Calculated properties

tetragonal BaSrTi2O6 [P4/mmm, #123], biaxially strained by -1% in the (110) plane
functional: GLLB-SC
remark: doubtful
hole mass (harmonic mean over directions): 1.463 m_e

monoclinic Ga4PAs2Sb [Pm, #6], biaxially strained by -2.4% in the (001) plane
functional: PBE
longest distance from As to its first shell of neighbours: 2.512 Å
strain normal to the (001) plane: 1.290 %

cubic PtMg2 [Fm-3m, #225]
functional: PBEsol
lowest optical phonon at the zone centre (negative if imaginary): 202.2 cm⁻¹

cubic MgFeGa4O8 [F-43m, #216], P = 9 GPa
functional: PBEsol
remark: doubtful
density of states within about 0.4 eV of the Fermi level: 0.202 states/eV per atom
spin polarisation near the Fermi level: -97.04 %

rhombohedral Li2TaSbO6 [R3, #146]
functional: HSE06@PBE
calculated band gap: 4.97 eV

hexagonal WPF [P-6m2, #187]
functional: LAK
density of states within about 0.2 eV of the Fermi level: 0.726 states/eV per atom

tetragonal PbZrO3 [P4mm, #99]
functional: PBEsol
volume: 14.4 Å³ per atom
experiment: PbZrO3 (Pbam): volume = 14.25 Å³/atom (300 K, diffraction)

orthorhombic Ag2HfMoF12 [Cmmm, #65], -2% strain applied along the [010] axis
functional: rev-vdW-DF2
longest distance from Ag to its first shell of neighbours: 2.459 Å
mean transverse strain: 0.247 %

tetragonal CsKGe2Cl6 [P4/mmm, #123], P = 6 GPa
functional: PBEsol
volume: 24.0 Å³ per atom

rhombohedral PbTiS3 [R3m, #160]
functional: r²SCAN
remark: doubtful: it includes the strain energy of another functional's geometry
formation energy: -1.01 eV per atom

tetragonal SrTiO3 [P4/mbm, #127]
functional: PBE
calculated band gap: 1.80 eV
experiment: SrTiO3 (perovskite): band gap = 3.2 eV (indirect, approximate)

orthorhombic WO3 [Pbca, #61], +1% strain applied along the [001] axis
functional: PBE
longest distance from O to its first shell of neighbours: 1.947 Å

monoclinic Ti4AlSi3 [Pm, #6]
functional: PBEsol
density of states within about 0.2 eV of the Fermi level: 0.517 states/eV per atom

LaPbAlNbO6 [F-43m], -1% biaxial strain in the (111) plane
functional: PBE
density of states within about 0.2 eV of the Fermi level: 0.531 states/eV per atom
energy relative to the unstrained cell: 1.502 meV/atom
mean in-plane stress, positive in tension: -2.184 GPa

tetragonal Ba2NbSnO6 [I4/m, #87]
functional: PBEsol
volume: 14.6 Å³ per atom

AgCrS2 [R3m], +1% uniaxial strain along [0001]
functional: PBE
volume: 18.5 Å³ per atom
experiment: unstrained AgCrS2 (R3m): volume = 18.11 Å³/atom (diffraction)